PbSn$_4$S$_5$ in I4/mmm by MACE-MPA-0 (machine-learned potential) → atomic volume 25.5 Å³ per atom
famatinite Cu$_3$SbS$_4$, -3% equibiaxial strain in (100) by DFT-LDA → atomic volume 18.2 Å³ per atom [experiment: unstrained Cu3SbS4 (I-42m): volume = 19.49 Å³/atom (diffraction)]
ordered W$_{0.375}$Mo$_{0.625}$N in P-6m2, under 10 GPa by r2SCAN meta-GGA → atomic volume 9.8 Å³ per atom
ordered Ta$_{0.4}$Nb$_{0.6}$As in C2/m, under 9 GPa by PET-MAD-S 1.6 (machine-learned potential) → atomic volume 17.6 Å³ per atom